Simulation summary

Calculations on an interstitial N atom (N$_{i}$) in sapphire (Al$_2$O$_3$) (charge 0, spin 1/2, about C1 symmetry, nucleus: O with 1 N at 1.31 Å and 1 Al at 1.72 Å, 1.31 Å from the atom with the most spin) with r²SCAN on HSE06 geometries (remark: in a test radical the isotropic part was over 25% off the all-electron value) yield an isotropic ¹⁷O hyperfine coupling a of -56.2 MHz and an axial ¹⁷O hyperfine coupling b (A∥ = a + 2b) of -67.0 MHz.

Experiment gives IrSi (Pnma) a work function of 5.08 eV (photoemission in UHV). With RPBE//rev-vdW-DF2, we obtain for a (101)-oriented surface of IrSi in Pnma, #62 (outer planes as cut: Ir2/Si/Si/Si at depths of 0.0/0.2/0.7/1.7 Å, axes: 5.6 × 3.3 × 6.3 Å) (remark: not checked against measurements) a work function of 4.53 eV.